C2H5N3O3 (Cc): theory against experiment

Volume
- measured: 8.42 Å³/atom (77 K, diffraction)
- calculated, SevenNet-l3i5+D3(BJ) (machine-learned potential): 8.617 Å³/atom
- calculated, rVV10: 8.262 Å³/atom
- calculated, PET-OMAD-S+D3(BJ) (machine-learned potential): 8.121 Å³/atom
- calculated, HSE06+D3: 8.312 Å³/atom
- calculated, r2SCAN+D3(BJ): 8.075 Å³/atom
- calculated, r2SCAN+rVV10: 7.923 Å³/atom